Calculated properties

formula  symmetry  system  method  remark  result  expt.
Ba2WO5  Pnma  S substituting for O (site 3 of 4), 1 in 20  DFT (r2SCAN)  -  unit-cell parameter a 7.466 Å; b-axis length 5.792 Å; unit-cell parameter c 11.90 Å; average nearest-neighbor distance at the doped site 2.409 Å; atomic volume change ΔΩ/Ω0 4.829 %  -
rhombohedral Ba4HfSn3O12  R-3m, rhombohedral  -  N12  doubtful: it includes the strain energy of another functional's geometry  formation energy -2.46 eV atom⁻¹  -
orthorhombic SrCu2O3  Cmmm, orthorhombic  F-on-O substitution (F_O) (3-fold site), 16.7% F  r²SCAN+SOC  -  mean density of states in a window of roughly ±0.4 eV centred on EF 0.305 states/eV per atom  -
hexagonal La3RhAl3Ge2  P-62m, hexagonal  (10-10)-oriented surface, 18.7 Å film  mBEEF  -  work function 2.74 eV  -
tetragonal SrZnSb2  P4/nmm, tetragonal  Y-on-Sr substitution (Y_Sr), 1 in 8  MACE-MPA-0 (machine-learned potential)  -  energy of substitution 0.11 eV  -
Cd12Hg4PS15  Imm2  -  DFT (PBEsol)  -  computed max. energy gap near EF 0.406 eV; computed E_LUMO − E_HOMO 0.000 eV  -
CdI2-type CaI2  -  sheet, 2 layers  HSE12  -  IP 7.63 eV  -
RhGaSb  F-43m  -  DFT (PBEsol)  without LO-TO splitting  ω_max(Γ) 177 1/cm  -
trigonal WCo4Al  P-3m1, trigonal  (10-10)-oriented surface, 8.0 Å film  DFT (PBEsol)  -  mean density of states in a window of roughly ±0.2 eV centred on EF 1.391 states/eV per atom; spin polarization ratio near the Fermi energy -25.92 %; max. atomic spin moment ms 1.272 Bohr magnetons  -
rhombohedral TiCl2  R3m, rhombohedral  sheet, 3 layers  r²SCAN+D3(BJ)  -  IP 4.37 eV  -
rhombohedral Sc4PdNi2Zn  R-3m, rhombohedral  (10-10)-oriented surface, 5.2 Å film  PET-OMat-S (machine-learned potential)  -  E_surf 1.27 J m⁻²  -
3R-WS2  R3m, rhombohedral  sheet, 2 layers  r²SCAN+rVV10  doubtful  EA 4.04 eV  -
La3Al2  P4/mbm  Sr substituting for La (6-fold site), 1 in 18  SCAN+rVV10  -  mean density of states in a window of roughly ±0.4 eV centred on EF 1.113 states/eV per atom  -
monoclinic MoVSe4  Pm, monoclinic  sheet, 1 layer  r²SCAN+D3(BJ)  -  mean density of states in a window of roughly ±0.2 eV centred on EF 0.591 states/eV per atom  -
tetragonal Ti4Co  I4/m, tetragonal  -  MACE-MPA-0 (machine-learned potential)  without LO-TO splitting  ω_max(Γ) 203 1/cm  -
rhombohedral Ba2NiCu  R3m, rhombohedral  -  MS-PBEl  -  mean density of states in a window of roughly ±0.4 eV centred on EF 0.831 states/eV per atom  -
monoclinic AuGaSe2  Cc, monoclinic  neutral Au-site vacancy (V_Au), 32-atom cell  hybrid DFT (HSE06)  -  computed max. energy gap near EF 1.929 eV; computed E_LUMO − E_HOMO 0.000 eV  -
W2FeB2  P4/mbm  Ni substituting for Fe, 1 in 6  r²SCAN+rVV10  -  energy of substitution 0.00 eV  -
Co4PtNi  Pmm2  -  DFT (r2SCAN)  -  volume 11.6 Å³/atom  -
tetragonal LiAgAl2S4  I-4, tetragonal  -  DD-r²SCANH  -  computed bandgap energy 4.71 eV  -
NaHSe  Ama2  P substituting for Se, 1 in 16  DFT (r2SCAN)  -  computed E_LUMO − E_HOMO 1.074 eV  -
GdNbO4  P2/c  -  DFT (r2SCAN)  -  computed bandgap energy 3.80 eV  GdNbO4 (monoclinic fergusonite, C2/c): band gap = 4.93 eV (powder, UV-vis diffuse reflectance)
BaNiRuGe2  I-4m2  neutral Ge-on-Ni antisite, 25-atom cell, from the pure elements  DFT (r2SCAN)  -  defect formation energy 1.82 eV  -
cubic Zr2AgS4  Fd-3m, cubic  Cl-on-S substitution (Cl_S), 1 in 32  hybrid DFT (HSE06)  -  energy of substitution 0.30 eV  -
trigonal Y3Se2  P-3m1, trigonal  Te-on-Se substitution (Te_Se), 1 in 14  r²SCAN+SOC  doubtful: it includes the strain energy of another functional's geometry  energy of substitution 1.23 eV  -
cubic SrTiF6  Fm-3m, cubic  -  optB88-vdW  doubtful  mh* (harmonic average over directions) 6.757 m0  -
trigonal RaCa2Sb2  P-3m1, trigonal  (11-20)-oriented surface, 10.3 Å film  HISS+SOC  -  EA 2.39 eV  -
tetragonal AgTaO3  -  (100)-oriented surface, 8.3 Å film  r²SCAN+rVV10  -  IP 6.29 eV  -
tetragonal TmNi2P2  I4/mmm, tetragonal  -  DFT (PBEsol)  -  mean density of states in a window of roughly ±0.2 eV centred on EF 2.056 states/eV per atom; spin polarization ratio near the Fermi energy -81.32 %; max. atomic spin moment ms 1.336 Bohr magnetons  -
monoclinic Rb2CN2  C2/m, monoclinic  neutral Rb self-interstitial (Rb_i), 35-atom cell  SOGGA11  -  total spin moment per cell 0.988 Bohr magnetons; max. atomic spin moment ms 0.035 Bohr magnetons  -
In5Ga3Se8  Pm  I substituting for Se (site 8 of 8), 1 in 16  PET-OMAD-S+D3(BJ) (machine-learned potential)  -  energy of substitution 0.40 eV  -
trigonal VSn3Se8  P-3m1, trigonal  -  DFT (LDA)  -  mean density of states in a window of roughly ±0.4 eV centred on EF 0.564 states/eV per atom; spin polarization ratio near the Fermi energy 33.58 %; max. atomic spin moment ms 1.010 Bohr magnetons  -